DFT results

formula & space group & case & method & remark & result & observed \\
\hline
LaScIr4 & F-43m & - & PBEsol & - & cell volume per atom 17.6 Å^3/atom & - \\
Pb5Zr3Sn2O15 & R3m & - & MACE-MPA-0 (machine-learned potential) & - & minimum optical phonon frequency ω$_{min}$ at the Γ point (imaginary modes negative) -58.38 cm^-1 & - \\
hexagonal CdSe & - & at 6 gigapascals & LDA & - & cell volume per atom 25.0 Å^3/atom & CdSe (P63mc) at ambient pressure: volume 28.05 Å³/atom (diffraction) \\
orthorhombic hafnium tin selenide HfSnSe$_{4}$ & Cmmm & - & CHGNet 0.3.0 (machine-learned potential) & - & cell volume per atom 27.9 Å^3/atom & - \\
ordered W$_{0.5}$Mo$_{0.5}$S$_{2}$ & - & 2D slab, uniaxial strain of +3.2% parallel to the shortest primitive vector & PBEsol & - & total energy per atom referenced to zero strain 11.66 meV/atom; σ$_{2D}$ (uniaxial, tensile positive) 3.929 N/m & - \\
monoclinic gallium aluminum sulfide GaAlS$_{3}$ & Cc & +1.5% (001) biaxial strain & PBE0@PBE & - & calculated smallest direct gap 4.061 eV & - \\
orthorhombic Si$_{2}$CN$_{4}$ & Aea2 & +3.6% (001) biaxial strain & PBE & - & cell volume per atom 14.2 Å^3/atom & - \\
orthorhombic strontium titanium oxide SrTiO$_{3}$ & Imma & under biaxial strain of -2.4% in the (001) plane, other dimensions fixed & PBE & without LO-TO splitting & highest phonon wavenumber at q = 0 (without LO–TO splitting) 840 cm^-1 & unstrained SrTiO3 (cubic perovskite, Pm-3m): highest zone-centre phonon 546 cm⁻¹ (earlier experimental reports) \\
hexagonal manganese ruthenium arsenide MnRuAs & P$\bar{6}$2m & - & SevenNet-l3i5 (machine-learned potential) & - & cell volume per atom 14.9 Å^3/atom & volume 14.76 Å³/atom (diffraction) \\
cubic cobalt sulfide Co$_{3}$S$_{4}$ & Fd$\bar{3}$m & under biaxial strain of +1.5% in the (001) plane, other dimensions fixed & PBE & - & ⟨d$_{NN}$⟩ 2.193 Å; shortest S–X distance (X in the first shell) 2.160 Å; largest S–ligand distance in the first coordination shell 2.284 Å & - \\
hexagonal Fe-Ga-Sn compound Fe$_{6}$GaSn & P$\bar{6}$m2 & magnetic ordering: ferromagnetic & r2SCAN & - & net magnetization 1.87 μB per atom & - \\
monoclinic HfZrSe$_{2}$Te$_{2}$ & P2/m & - & r2SCAN & - & calculated band gap 0.00 eV & - \\
LaScB2Se6 & R-3 & - & PBEsol & - & formation energy -0.82 eV per atom & - \\
trigonal scandium iodide ScI$_{3}$ & P$\bar{3}$1m & - & PET-OMAD-S+D3(BJ) (machine-learned potential) & - & second-order elastic constant C$_{44}$ 9.24 GPa; Poisson's ratio (Hill) 0.221 & - \\
trigonal Ga$_{2}$NAs & P3m1 & - & r2SCAN & - & D$_{calc}$ 5.676 g/cm^3; ⟨d$_{NN}$⟩ 2.116 Å; unit-cell edge length a 3.603 Å; c lattice constant 11.89 Å; average As-site bond length (4 nearest neighbors) 2.357 Å & - \\
trigonal ordered CdS$_{0.5}$Se$_{0.5}$ & P3m1 & under biaxial strain of +2.25% in the (0001) plane, other dimensions fixed & PBEsol & without LO-TO splitting & highest phonon wavenumber at q = 0 (without LO–TO splitting) 247 cm^-1 & - \\